* Ga4AlBN4Sb2 (space group Cm): r2SCAN meta-GGA volume 15 Å³ per atom
* N-niobia, +1.5% isotropic strain within the (100) plane: HISS calculated minimum direct energy gap 4.182 eV, hole effective mass (harmonic mean over directions) 8.506 mₑ; vs experimental value: unstrained Nb2O5 (orthorhombic T-phase, Pbam): band gap 3.42 eV (powder, UV-vis spectroscopy)
* Zr4Pt7Ge6 (space group Im-3m): DFT (PBEsol) formation energy -0.8 eV per atom
* Co2Ni2Cu3 (space group Imm2): optB88-vdW magnetization M 0.6 Bohr magnetons per atom
* Al2Ga3N3As2 (space group C2), +3% isotropic strain within the (001) plane: SevenNet-0 (machine-learned potential) volume 16 Å³ per atom
* Li2AgF3 (space group P-3m1), external pressure of 3 GPa: DFT-LDA optical absorption threshold at 10 per micron 3.709 eV, optical reflectance for 589 nm light 9.796 %, n at 589 nm 1.911, Im(ñ) at 589 nm 0.000, n at 193 nm 1.343, Im(ñ) at 193 nm 0.568
* Rb2MgIBr3 (space group Immm), external pressure of 1.5 GPa: DFT (PBEsol) 50th-percentile optical transition energy 7.842 eV
* SbNiF6 (space group R-3), external pressure of 4.5 GPa: r2SCAN meta-GGA volume 12 Å³ per atom